{"compound": "Pt", "space_group": "Fm-3m", "method": "r2SCAN+SOC", "DOS near EF (about ±0.2 eV) [states/eV per atom]": 1.592, "average band velocity magnitude at EF [10⁵ m/s]": 4.078, "direction-averaged Drude plasma frequency [eV]": 7.567, "orientationally averaged ρλ figure of merit [10⁻¹⁶ Ω m²]": 4.355, "expt.": "plasma energy 5.15 eV (Drude fit by eye to infrared optical constants)"}
{"compound": "TaWMoAs3", "space_group": "R3", "method": "r2SCAN", "DOS near EF (about ±0.2 eV) [states/eV per atom]": 0.570}
{"compound": "TiSe2", "space_group": "P63mc, No. 186", "system": "(0001)-plane biaxial strain: +1.6%, cell clamped out of plane", "method": "HSE06+D3(BJ)", "DOS near EF (about ±0.2 eV) [states/eV per atom]": 0.147, "ΔE vs. the undeformed cell [meV atom⁻¹]": 4.272, "average in-plane stress (σxx + σyy)/2 (tensile > 0) [GPa]": 2.114}
{"compound": "AlCu2Ag", "space_group": "Pmm2, No. 25", "method": "r2SCAN+rVV10", "DOS near EF (about ±0.2 eV) [states/eV per atom]": 0.255, "average band velocity magnitude at EF [10⁵ m/s]": 11.10, "direction-averaged Drude plasma frequency [eV]": 8.319, "orientationally averaged ρλ figure of merit [10⁻¹⁶ Ω m²]": 8.363}
{"compound": "SnGe6C", "space_group": "P3m1, No. 156", "system": "under uniaxial strain of +2.25% in the [0001] direction", "method": "OFR2", "DOS near EF (about ±0.2 eV) [states/eV per atom]": 0.201, "ΔE vs. the undeformed cell [meV atom⁻¹]": 5.333, "uniaxial normal stress (compression negative) [GPa]": 3.557}
{"compound": "In4AsP3", "space_group": "Pm-3m", "system": "+1% uniaxial strain along [110]", "method": "r2SCAN+D3(BJ)", "DOS near EF (about ±0.2 eV) [states/eV per atom]": 0.566}
{"compound": "TiZrSe3Te", "space_group": "P3m1", "method": "LDA", "DOS near EF (about ±0.2 eV) [states/eV per atom]": 0.397}
{"compound": "Cu8Cr", "space_group": "I4/mmm, No. 139", "method": "HSE06", "DOS near EF (about ±0.2 eV) [states/eV per atom]": 0.226, "DOS spin polarization near EF [%]": -18.80, "maximum local spin moment [μB]": 3.898}
{"compound": "W2MoSi2C5", "space_group": "P3m1", "method": "PBEsol+SOC", "DOS near EF (about ±0.2 eV) [states/eV per atom]": 0.405}
{"compound": "RuRb2Br6", "space_group": "Fm-3m, No. 225", "method": "LDA", "DOS near EF (about ±0.2 eV) [states/eV per atom]": 0.638, "DOS spin polarization near EF [%]": -98.65, "maximum local spin moment [μB]": 1.350}
{"compound": "Ti3Pt4", "space_group": "I4/mmm", "system": "-1.6% uniaxial strain along [100]", "method": "BEEF-vdW", "DOS near EF (about ±0.2 eV) [states/eV per atom]": 0.864, "ΔE vs. the undeformed cell [meV atom⁻¹]": 0.781, "uniaxial normal stress (compression negative) [GPa]": -0.823}
{"compound": "CuTa", "space_group": "Cmcm, No. 63", "method": "optB88-vdW", "DOS near EF (about ±0.2 eV) [states/eV per atom]": 0.683, "average band velocity magnitude at EF [10⁵ m/s]": 4.098}
{"compound": "ZnRuMg", "space_group": "Imma, No. 74", "method": "LDA", "DOS near EF (about ±0.2 eV) [states/eV per atom]": 0.493}
{"compound": "TiTaSi4", "space_group": "C2/m, No. 12", "method": "SG4", "DOS near EF (about ±0.2 eV) [states/eV per atom]": 0.485}
{"compound": "SnMo4GeC2", "space_group": "P-6m2, No. 187", "method": "optPBE-vdW", "DOS near EF (about ±0.2 eV) [states/eV per atom]": 0.620}
{"compound": "Ni2AuGa", "space_group": "P4/mmm", "method": "HSE12s", "DOS near EF (about ±0.2 eV) [states/eV per atom]": 0.188, "average band velocity magnitude at EF [10⁵ m/s]": 4.843, "G_VRH [GPa]": 74.81, "Young's modulus (Voigt–Reuss–Hill average) [GPa]": 196.5, "single-crystal elastic constant C11 [GPa]": 258.5, "single-crystal elastic constant C12 [GPa]": 118.0}
{"compound": "Hf2TiB6", "space_group": "P6/mmm, No. 191", "method": "LDA", "DOS near EF (about ±0.2 eV) [states/eV per atom]": 0.120}
{"compound": "Sn2In2Te5", "space_group": "P-3m1", "method": "LDA+SOC", "DOS near EF (about ±0.2 eV) [states/eV per atom]": 0.280}
{"compound": "AlPdAgZr", "space_group": "F-43m, No. 216", "method": "r2SCAN", "DOS near EF (about ±0.2 eV) [states/eV per atom]": 0.383, "average band velocity magnitude at EF [10⁵ m/s]": 4.972, "direction-averaged Drude plasma frequency [eV]": 3.866, "orientationally averaged ρλ figure of merit [10⁻¹⁶ Ω m²]": 17.61}
{"compound": "Pd5NiGeSi2", "space_group": "Amm2, No. 38", "method": "HSE06", "DOS near EF (about ±0.2 eV) [states/eV per atom]": 0.164}
{"compound": "AlAgZr", "space_group": "P-6m2, No. 187", "system": "uniaxial [0001] strain of +1.5%, laterally clamped", "method": "SOGGA", "DOS near EF (about ±0.2 eV) [states/eV per atom]": 0.681, "average band velocity magnitude at EF [10⁵ m/s]": 3.662, "ΔE vs. the undeformed cell [meV atom⁻¹]": 1.348, "uniaxial normal stress (compression negative) [GPa]": 2.029}
{"compound": "EuCuGe3", "space_group": "I4mm", "method": "HSE06", "DOS near EF (about ±0.2 eV) [states/eV per atom]": 0.198, "DOS spin polarization near EF [%]": 12.31, "maximum local spin moment [μB]": 6.972}
{"compound": "RuVO4", "space_group": "Cmmm, No. 65", "system": "at the lattice parameters of TaRuO4", "method": "HSE06", "DOS near EF (about ±0.2 eV) [states/eV per atom]": 0.057, "DOS spin polarization near EF [%]": -99.99, "maximum local spin moment [μB]": 1.449}
{"compound": "RhMo", "space_group": "P-6m2, No. 187", "system": "at the lattice parameters of RuRh", "method": "WC", "DOS near EF (about ±0.2 eV) [states/eV per atom]": 0.862, "average band velocity magnitude at EF [10⁵ m/s]": 5.170}